alpha-dilithium oxide, (110)-oriented surface, 14.7 Å thick film / DFT (PBEsol) (remark: doubtful: it includes the strain energy of another functional's geometry) / surface energy per unit area: 1.01 J/m^2
RhCo [R-3m], (11-20)-oriented surface, 7.9 Å thick film / DFT (PBEsol) (remark: doubtful: it includes the strain energy of another functional's geometry) / surface energy per unit area: 2.57 J/m^2
Ba2HfO4 [I4/mmm], (001)-oriented surface, 13.6 Å thick film / HSE06@PBE / ionization potential: 4.88 eV
diiron arsenide (Fe2As) [P-62m] / revPBE / magnetic moment per atom: 1.05 Bohr magnetons per atom
SnGeSSe3 [Cm], sheet, 2 ML / PBE+D3(BJ) / harmonic average of the effective mass of holes over crystal directions: 0.323 m0
ordered SnS0.5Se1.5 [P3m1], P_S defect, sublattice concentration 1/4 / DFT-LDA (remark: doubtful: it includes the strain energy of another functional's geometry) / substitution energy: 1.56 eV
CsSbO2 [C2/c], (001)-oriented surface, 4.7 Å thick film / MACE-MPA-0 (machine-learned potential) / surface energy per unit area: 0.21 J/m^2
rock salt silver monochloride [Fm-3m], (001)-oriented surface, 10.9 Å thick film / HSE06@PBE / calculated VBM–CBM gap: 2.58 eV [lab value: bulk AgCl (Fm-3m): band gap 3.33 eV]
Ge2SSe [Pmc21], sheet, 1 layer / DFT (PBEsol) / average electron effective mass: 0.27 m0
TaReS2Te2 [Imm2], (110)-oriented surface, 15.3 Å thick film / DFT (PBEsol) / near-Fermi-level density of states (DOS, window half-width ≈ 0.2 eV): 0.460 states/eV per atom
Sr [Im-3m] / PET-OMAD-S (machine-learned potential) / cell volume per atom: 51.1 Å³/atom [lab value: Sr (Fm-3m): volume 56.32 Å³/atom (diffraction)]
Mg2CdZnS4 [P3m1] / DFT (PBE) / frequency of the lowest Γ-point optical mode (negative values denote imaginary frequencies): 37.97 cm^-1 / average high-frequency dielectric constant: 4.936